First-principles data

According to r2SCAN meta-GGA, fluorite calcium fluoride (at 8 GPa) has a computed band gap of 8.40 eV. In the lab, CaF2 (Fm-3m) at ambient pressure shows a band gap of 12.0 eV (approximate value).

At the HSE06@PBE level, ordered Cd0.5Zn0.5Se (P-4m2, no. 115) (at 6 GPa) shows a computed band gap of 2.01 eV. Measurements on Cd0.5Zn0.5Se (alloy, F-43m) at ambient pressure find a band gap of 2.1 eV (experimental value quoted from Adachi's 2009 compilation).